Calculated properties

Q: What does AFQMC on the volume (with the RPA's size correction) give for K2NiF4-type distrontium titanate?
A: The B_AFQMC is 132.4 GPa, the equilibrium volume V0 from auxiliary-field QMC is 13.54 Å³ per atom and the ΔV/V (AFQMC − DFT) is -0.4 %.
Measurements on it find a volume of 13.58 Å³/atom (diffraction).

Task: estimate the AFQMC on the volume (with the RPA's size correction) result for Be1 Mg1 Se2 (I-42d).
Answer: B_AFQMC 65.6 GPa, equilibrium volume V0 from auxiliary-field QMC 21.05 Å³ per atom and ΔV/V (AFQMC − DFT) -1.4 %

Task: estimate the AFQMC on the volume (with the RPA's size correction) result for calcium zirconium borate (R-3).
Answer: B_AFQMC 118.7 GPa, equilibrium volume V0 from auxiliary-field QMC 11.27 Å³ per atom and ΔV/V (AFQMC − DFT) -0.7 %

Q: What does AFQMC on the volume (with the RPA's size correction) give for SrTiN2 (P4/nmm)?
A: The B_AFQMC is 126.1 GPa, the equilibrium volume V0 from auxiliary-field QMC is 14.47 Å³ per atom and the ΔV/V (AFQMC − DFT) is -0.1 %.

Q: What does AFQMC on the volume (with the RPA's size correction) give for K2Na2ZnP2 (R-3m)?
A: The B_AFQMC is 19.9 GPa, the equilibrium volume V0 from auxiliary-field QMC is 29.44 Å³ per atom and the ΔV/V (AFQMC − DFT) is -0.2 %.

Task: estimate the AFQMC on the volume (with the RPA's size correction) result for hexagonal diyttrium dioxide sulfide (P-3m1).
Answer: B_AFQMC 129.8 GPa, equilibrium volume V0 from auxiliary-field QMC 16.26 Å³ per atom and ΔV/V (AFQMC − DFT) -1.1 %

Q: What does AFQMC on the volume (with the RPA's size correction) give for P4 Ru1 Si4 (P1)?
A: The B_AFQMC is 135.2 GPa, the equilibrium volume V0 from auxiliary-field QMC is 16.66 Å³ per atom and the ΔV/V (AFQMC − DFT) is -0.4 %.

Task: estimate the AFQMC on the volume (with the RPA's size correction) result for cubic aluminium antimonide.
Answer: B_AFQMC 62.5 GPa, equilibrium volume V0 from auxiliary-field QMC 28.84 Å³ per atom and ΔV/V (AFQMC − DFT) -2.1 %
When it is measured, the bulk modulus is 59 GPa (zincblende) and the volume is 28.86 Å³/atom (diffraction).

Q: What does AFQMC on the volume (with the RPA's size correction) give for ScInSe2 (R-3m)?
A: The B_AFQMC is 52.4 GPa, the equilibrium volume V0 from auxiliary-field QMC is 25.34 Å³ per atom and the ΔV/V (AFQMC − DFT) is 1.3 %.

Q: What does AFQMC on the volume (with the RPA's size correction) give for In1 O8 P2 Y1 (I-4m2)?
A: The B_AFQMC is 155 GPa, the equilibrium volume V0 from auxiliary-field QMC is 11.40 Å³ per atom and the ΔV/V (AFQMC − DFT) is -1.0 %.

Task: estimate the AFQMC on the volume (with the RPA's size correction) result for pseudobrookite-type Ga₂TiO₅.
Answer: B_AFQMC 178.1 GPa, equilibrium volume V0 from auxiliary-field QMC 11.04 Å³ per atom and ΔV/V (AFQMC − DFT) -0.5 %

Q: What does AFQMC on the volume (with the RPA's size correction) give for B1 Be2 F1 O3 (R-3c)?
A: The B_AFQMC is 119.7 GPa, the equilibrium volume V0 from auxiliary-field QMC is 10.23 Å³ per atom and the ΔV/V (AFQMC − DFT) is 1.0 %.
As measured, it has a volume of 10.16 Å³/atom (153 K, diffraction).

Task: estimate the AFQMC on the volume (with the RPA's size correction) result for Ba3Sc2O5Te (P4/mmm).
Answer: B_AFQMC 77.4 GPa, equilibrium volume V0 from auxiliary-field QMC 18.93 Å³ per atom and ΔV/V (AFQMC − DFT) -0.7 %

Task: estimate the AFQMC on the volume (with the RPA's size correction and r2SCAN's curve) result for dialuminum tritelluride (Cc).
Answer: B_AFQMC 29 GPa and equilibrium volume V0 from auxiliary-field QMC 31.80 Å³ per atom

Q: What does AFQMC on the volume (with the RPA's size correction) give for Al1 C1 O1 Sc1 (P6₃mc)?
A: The B_AFQMC is 190 GPa, the equilibrium volume V0 from auxiliary-field QMC is 11.60 Å³ per atom and the ΔV/V (AFQMC − DFT) is 0.0 %.
As measured, Al1 C1 O1 Sc1 (R-3m) has a volume of 11.55 Å³/atom (293 K, diffraction).

Q: What does AFQMC on the volume (with the RPA's size correction and r2SCAN+rVV10's curve) give for Al2Te2Se (Imm2)?
A: The B_AFQMC is 28.5 GPa and the equilibrium volume V0 from auxiliary-field QMC is 29.63 Å³ per atom.